Computed values

When BaIrO₆Si in P312, #149 is calculated with r2SCAN, the mass per unit volume is 6.047 g/cc and the ⟨dNN⟩ is 1.906 Å.
When ZrS2 in Fd-3m is calculated with r2SCAN, the mass per unit volume is 3.601 g/cc, the ⟨dNN⟩ is 2.572 Å, the cell length a is 10.47 Å and the mean bond length between the Zr site and its 6 nearest neighbours is 2.572 Å. Experiment gives ZrS2 (hexagonal, P-3m1) a density of 3.87 g/cm³.
When AlAs₂B₃NP in Cm, #8 is calculated with r2SCAN, the mass per unit volume is 4.125 g/cc, the ⟨dNN⟩ is 1.875 Å, the cell length a is 6.660 Å, the lattice parameter b is 6.555 Å, the length of lattice vector c is 4.689 Å and the cell angle beta (conventional cell) is 90.94 deg.
When AuNb₆Ni in Pm3̄, #200 is calculated with r2SCAN, the mass per unit volume is 9.902 g/cc, the ⟨dNN⟩ is 2.603 Å, the cell length a is 5.147 Å and the mean bond length between the Ni site and its 12 nearest neighbours is 2.864 Å.
When Co₂In₂Sr in I4/mmm, #139 is calculated with PBEsol, the mass per unit volume is 7.287 g/cc, the ⟨dNN⟩ is 2.585 Å, the cell length a is 4.398 Å, the length of lattice vector c is 10.25 Å and the mean bond length between the Co site and its 5 nearest neighbours is 2.554 Å.
We ran r2SCAN on InAlGa2Sb4 in I-4 and found that its mass per unit volume is 5.233 g/cc, its ⟨dNN⟩ is 2.680 Å, its cell length a is 6.253 Å, its length of lattice vector c is 12.47 Å, its Al–neighbour distance averaged over the 4 closest atoms is 2.686 Å and its Ga–neighbour distance averaged over the 4 closest atoms is 2.663 Å.
When CaCdF₂H₂O₂ in Pm, #6 is calculated with r2SCAN, the mass per unit volume is 3.945 g/cc, the ⟨dNN⟩ is 1.505 Å, the cell length a is 4.869 Å, the lattice parameter b is 3.500 Å, the length of lattice vector c is 5.545 Å and the cell angle beta (conventional cell) is 90.33 deg.
We ran PBEsol on ordered Mg₀.₇₅Zn₀.₂₅O in P4̄3m, #215 and found that its mass per unit volume is 3.533 g/cc, its ⟨dNN⟩ is 1.974 Å, its cell length a is 4.564 Å, its Zn–neighbour distance averaged over the 4 closest atoms is 1.990 Å and its Mg–neighbour distance averaged over the 4 closest atoms is 1.972 Å.
We ran r²SCAN+D3(BJ) on S₃Se₃Sn₂Ti in P3m1, #156 and found that its mass per unit volume is 4.887 g/cc, its ⟨dNN⟩ is 2.571 Å, its cell length a is 3.664 Å, its length of lattice vector c is 18.07 Å and its mean bond length between the Ti site and its 6 nearest neighbours is 2.528 Å.
When CdHg3SSeTe2 in Cm is calculated with r2SCAN, the mass per unit volume is 7.147 g/cc, the ⟨dNN⟩ is 2.658 Å, the cell length a is 8.937 Å, the lattice parameter b is 8.932 Å, the length of lattice vector c is 6.290 Å and the cell angle beta (conventional cell) is 90.14 deg.
When AlIr₄Sc₃ in Im3̄m, #229 is calculated with PBEsol, the mass per unit volume is 12.49 g/cc, the ⟨dNN⟩ is 2.718 Å, the cell length a is 6.277 Å, the Sc–neighbour distance averaged over the 8 closest atoms is 2.718 Å and the Al–neighbour distance averaged over the 8 closest atoms is 2.718 Å.
When Ca₃Ge₂SnTe₆ in P1, #1 is calculated with PBEsol, the mass per unit volume is 5.293 g/cc, the ⟨dNN⟩ is 2.934 Å, the cell length a is 6.226 Å, the lattice parameter b is 7.594 Å, the length of lattice vector c is 8.741 Å and the Ge–neighbour distance averaged over the 3 closest atoms is 2.851 Å.
We ran r2SCAN on AlW₅ in Cmmm, #65 and found that its mass per unit volume is 16.66 g/cc, its ⟨dNN⟩ is 2.695 Å, its cell length a is 4.474 Å, its lattice parameter b is 9.379 Å, its length of lattice vector c is 4.496 Å and its mean bond length between the Al site and its 14 nearest neighbours is 2.920 Å.
When AgAl₃Li₂Te₆ in P31m, #157 is calculated with HSE06, the mass per unit volume is 5.046 g/cc, the ⟨dNN⟩ is 2.762 Å, the cell length a is 7.016 Å, the length of lattice vector c is 7.475 Å, the Ag–neighbour distance averaged over the 4 closest atoms is 2.845 Å and the Li–neighbour distance averaged over the 4 closest atoms is 2.819 Å.
We ran r2SCAN on HfSnS2Se2 in Imm2 and found that its mass per unit volume is 5.686 g/cc, its ⟨dNN⟩ is 2.594 Å, its cell length a is 7.459 Å, its lattice parameter b is 7.543 Å, its length of lattice vector c is 10.78 Å and its mean bond length between the Hf site and its 6 nearest neighbours is 2.626 Å.
We ran r2SCAN on HfNTa₂ in P4/nmm, #129 and found that its mass per unit volume is 15.23 g/cc, its ⟨dNN⟩ is 2.310 Å, its cell length a is 3.289 Å, its length of lattice vector c is 11.17 Å and its average Ta-site bond length (first coordination sphere) is 2.797 Å.
When scandium sesquiselenide (Sc₂Se₃) in Fddd, #70 is calculated with PBEsol, the mass per unit volume is 4.678 g/cc, the ⟨dNN⟩ is 2.672 Å, the cell length a is 7.609 Å, the lattice parameter b is 10.72 Å, the length of lattice vector c is 22.75 Å and the Se–neighbour distance averaged over the 4 closest atoms is 2.678 Å. Experimentally, it has a density of 4.55 g/cm³ (Sc2S3 type, orthorhombic, 298 K) and a = 7.668, b = 10.846 Å (diffraction cell quoted from ICSD 651804, on the paper's own axes).
When lanthanum(III) sulfide (La₂S₃) in R3̄c, #167 is calculated with HSE06, the mass per unit volume is 4.202 g/cc, the ⟨dNN⟩ is 2.860 Å, the cell length a is 7.333 Å, the length of lattice vector c is 19.04 Å and the mean bond length between the S site and its 4 nearest neighbours is 2.896 Å. When La2S3 (γ, I-43d) is measured, the density is 4.93 g/cm³.
When InO₇Ti₂Tl in C2, #5 is calculated with r2SCAN, the mass per unit volume is 5.635 g/cc, the ⟨dNN⟩ is 1.889 Å, the cell length a is 6.596 Å, the lattice parameter b is 9.155 Å, the length of lattice vector c is 5.239 Å and the cell angle beta (conventional cell) is 101.0 deg.
We ran rVV10 on GeS₃Sb in R3̄, #148 and found that its mass per unit volume is 3.935 g/cc, its ⟨dNN⟩ is 2.392 Å, its cell length a is 6.620 Å, its length of lattice vector c is 19.39 Å and its average S-site bond length (first coordination sphere) is 2.278 Å.
We ran HSE06 on BiF₅ORb₂ in I4mm, #107 and found that its mass per unit volume is 4.244 g/cc, its ⟨dNN⟩ is 2.236 Å, its cell length a is 6.278 Å and its mean bond length between the Rb site and its 12 nearest neighbours is 3.267 Å.
We ran r2SCAN on Bi₂FLuO₄ in C2/m, #12 and found that its mass per unit volume is 9.745 g/cc, its ⟨dNN⟩ is 2.297 Å, its cell length a is 10.80 Å, its lattice parameter b is 3.458 Å, its length of lattice vector c is 6.792 Å and its cell angle beta (conventional cell) is 114.7 deg.
We ran PBEsol on NaLi3S2 in P-4m2 and found that its mass per unit volume is 1.736 g/cc, its ⟨dNN⟩ is 2.537 Å, its cell length a is 4.178 Å, its length of lattice vector c is 5.914 Å and its mean bond length between the S site and its 8 nearest neighbours is 2.561 Å.
When Eu₃MgSe₂Te₂ in R3m, #160 is calculated with PBEsol, the mass per unit volume is 6.631 g/cc, the ⟨dNN⟩ is 2.978 Å, the cell length a is 4.285 Å, the length of lattice vector c is 42.21 Å and the mean bond length between the Eu site and its 6 nearest neighbours is 3.083 Å.